We ran DFT-PBEsol on Sc4RhCo2Zn in R-3m and found that its V/N is 15.8 Å³ per atom. We ran SevenNet-l3i5 (machine-learned potential) on monoclinic Ni3Ru3Ge2Si2 in Cm, No. 8 (biaxial ε_∥ = +1%, (010) plane) and found that its V/N is 14.4 Å³ per atom. When PX-phase PbTiO3 in I4/m (at 5 GPa) is calculated with DFT-PBEsol, the V/N is 13.5 Å³ per atom. In the lab, PbTiO3 (I4/m) at ambient pressure shows a volume of 14.65 Å³/atom (293 K, diffraction). We ran hybrid DFT (HSE06) on orthorhombic NiIrCa in Imma, No. 74 and found that its V/N is 16.4 Å³ per atom. When tetragonal Cu2Ag2O3 in I4_1/amd, No. 141 (at 9 GPa) is calculated with DFT (r2SCAN), the V/N is 12.4 Å³ per atom. Measurements on Cu2Ag2O3 (I41/amd) at ambient pressure find a volume of 13.22 Å³/atom (diffraction). We ran r²SCAN+D3(BJ) on orthorhombic TiCl2 in Fmm2, No. 42 (biaxial ε_∥ = -0.5%, (010) plane) and found that its V/N is 19.0 Å³ per atom. We ran DFT-PBEsol on tetragonal ordered Cd0.2Mg0.8O in I4/mmm, No. 139 and found that its V/N is 10.3 Å³ per atom. When trigonal Bi2Te3 in P-3m1, No. 164 (biaxial ε_∥ = +1%, (0001) plane) is calculated with PET-OMAD-S+D3(BJ) (machine-learned potential), the V/N is 32.4 Å³ per atom. In the lab, unstrained Bi2Te3 (R-3m) shows a volume of 33.87 Å³/atom (diffraction). When monoclinic In2AgBa2O6 in C2/m, No. 12 is calculated with DFT-PBEsol, the V/N is 19.7 Å³ per atom. We ran DFT (r2SCAN) on monoclinic Al2Ag3Cu3Ni2 in Pm, No. 6 and found that its V/N is 13.8 Å³ per atom. We ran rev-vdW-DF2 on monoclinic AlB2N3 in C2/m, No. 12 and found that its V/N is 10.3 Å³ per atom. When trigonal Sn4Cu3Au in P-3m1, No. 164 (under uniaxial strain of +0.5% in the [11-20] direction) is calculated with DFT (r2SCAN), the V/N is 19.7 Å³ per atom. We ran rev-vdW-DF2 on TiSnSSe3 in Cm (-1% biaxial strain in the (100) plane) and found that its V/N is 23.7 Å³ per atom. When rhombohedral In4GaP4Bi in R3m, No. 160 is calculated with PET-MAD-S 1.6 (machine-learned potential), the V/N is 26.7 Å³ per atom. We ran DFT-PBEsol on hexagonal NiTiGe in P-62m, No. 189 (biaxial ε_∥ = +0.8%, (10-10) plane) and found that its V/N is 13.6 Å³ per atom. We ran rev-vdW-DF2 on orthorhombic CuIrHf in Cmcm, No. 63 and found that its V/N is 16.1 Å³ per atom. We ran DFT (r2SCAN) on rhombohedral Mn3Mg4S6Se in R3m, No. 160 and found that its V/N is 22.9 Å³ per atom. When cubic ScO2 in Fm-3m, No. 225 is calculated with DFT (r2SCAN), the V/N is 10.8 Å³ per atom. We ran SevenNet-l3i5 (machine-learned potential) on hexagonal HfBaAs2 in P6_3/mmc, No. 194 and found that its V/N is 27.0 Å³ per atom. We ran MACE-MPA-0 (machine-learned potential) on rhombohedral BeHg3STe3 in R3m, No. 160 and found that its V/N is 30.8 Å³ per atom. We ran AM05 on monoclinic AgYSSe in P2_1, No. 4 and found that its V/N is 22.4 Å³ per atom. When monoclinic C6H6BrN in P2_1/m, No. 11 is calculated with PET-OMAD-S+D3(BJ) (machine-learned potential), the V/N is 10.5 Å³ per atom. In experiments on it, the volume is 11.43 Å³/atom (120 K, diffraction). When monoclinic Hf5Al15La3O37 in Cc, No. 9 is calculated with r²SCAN+D3(BJ) (remark: doubtful: the cell isn't fully relaxed), the V/N is 10.9 Å³ per atom. We ran MS2 on hexagonal TlBa2PCl2 in P-6m2, No. 187 (biaxial ε_∥ = +1.5%, (0001) plane) and found that its V/N is 35.4 Å³ per atom. When triclinic C32H34N2O2S2 in P-1, No. 2 (at 1.5 GPa) is calculated with rVV10 (remark: doubtful: the cell isn't fully relaxed), the V/N is 8.2 Å³ per atom. When C32H34N2O2S2 (P-1) at ambient pressure is measured, the volume is 9.44 Å³/atom (173 K, diffraction). We ran DFT (r2SCAN) on Hf2NbGe2 in P4/mbm and found that its V/N is 18.0 Å³ per atom. We ran Stillinger-Weber (force field) on rhombohedral Hg7Se5Te2 in R3m, No. 160 (biaxial ε_∥ = +1.5%, (0001) plane) and found that its V/N is 30.1 Å³ per atom. We ran EAM (force field) on tetragonal Pt2CoFe in P4/mmm, No. 123 and found that its V/N is 12.9 Å³ per atom. We ran DFT-PBEsol on orthorhombic MoTa4Zr in Amm2, No. 38 (biaxial ε_∥ = +3%, (010) plane) and found that its V/N is 18.2 Å³ per atom. When tetragonal ReTa8 in I4/mmm, No. 139 is calculated with HSE12s, the V/N is 17.6 Å³ per atom. We ran PET-OMat-S (machine-learned potential) on U2Rh2Sn in P4/mbm (+1.5% biaxial strain in the (001) plane) and found that its V/N is 20.9 Å³ per atom. When tetragonal Mg4Y3Sr in P4/mmm, No. 123 is calculated with DFT-PBEsol, the V/N is 28.3 Å³ per atom.